rhombohedral LiNbO3 [R3c] / PBEsol / bulk modulus B: 116 GPa; vs experiment: bulk modulus 112 GPa
β-Ga2O3 [C2/m], (100) surface, 18.2 Å film / PBE0@PBE / E_vac − E_CBM: 4.38 eV; vs experiment: electron affinity 4 eV (single crystal, (100) face, photoemission spectroscopy)
matlockite-type SrFCl [P4/nmm] / HSE06@PBE / computed E_gap: 7.33 eV
trigonal scandium indium aluminum nitride (Sc3InAl2N6) [P3m1], neutral Vac_{Al} defect (site 2 of 2), pure-element reservoirs, 48-atom supercell / SevenNet-l3i5 (machine-learned potential) / energy of formation: 6.04 eV
Sr2TiSnO6 [Fm-3m] / PBE / density: 5.586 g cm⁻³ / mean NN distance: 2.151 angstrom / lattice constant a: 8.045 angstrom / average bond length from Ti to its 6 closest atoms: 1.966 angstrom / average bond length from Sn to its 6 closest atoms: 2.056 angstrom
hexagonal Ni-Pt compound NiPt [P-6m2] / PET-OMat-S (machine-learned potential) / volume: 13.5 A^3/atom
monoclinic HfPtS2Se2 [Pm], Br_{Se} defect (next to 2 Hf and 1 Pt), 1 of 8 replaced / PBE (remark: doubtful: it includes the strain energy of another functional's geometry) / energy of substitution: -0.21 eV
Sn2GeS2Se3Te, 2D slab / PBE (remark: doubtful) / electron work function: 5.35 eV
L12 FeNi3 [Pm-3m] / PET-OMat-S (machine-learned potential) (remark: doubtful: the cell and its end members may not have kept one structure) / enthalpy of mixing ΔH_mix with respect to pure Fm-3m nickel and Fm-3m iron: -110.5 meV/atom
Pt2GeSi [Pmn21], (100) surface, 3.7 Å film / LDA / electron work function: 4.99 eV
trigonal B3BiAsSb(11-20) surface [P3m1], film thickness 7.3 Å / PBEsol / surface energy σ: 1.10 J/m²
hexagonal WSi2(0001) surface [P6_222], film thickness 6.6 Å / PBE / mean NN distance: 2.534 angstrom / extent of the slab's atomic coordinates along the surface normal: 4.574 angstrom / minimum atomic pair distance r_min: 2.451 angstrom
indium gallium antimonide (InGaSb2), (11-20) surface slab, about 9 Å thick, with phosphorus in place of the outermost antimony / PBEsol / ionization potential: 4.99 eV
rhombohedral In2Ga3PAs4 [R3m] / HSE06+D3(BJ) / computed lowest direct band-gap energy E_dir: 0.799 eV
Cd2Hg2SeTe3 [R3m], In substituting for Hg (next to 4 Te), 1 in 8 / PBE+D3 (remark: doubtful: it includes the strain energy of another functional's geometry) / energy of substitution: -0.41 eV
monoclinic AgSbBr4 [P2/m] / PBE+D3(BJ) / mean interlayer spacing ⟨d⟩: 6.238 angstrom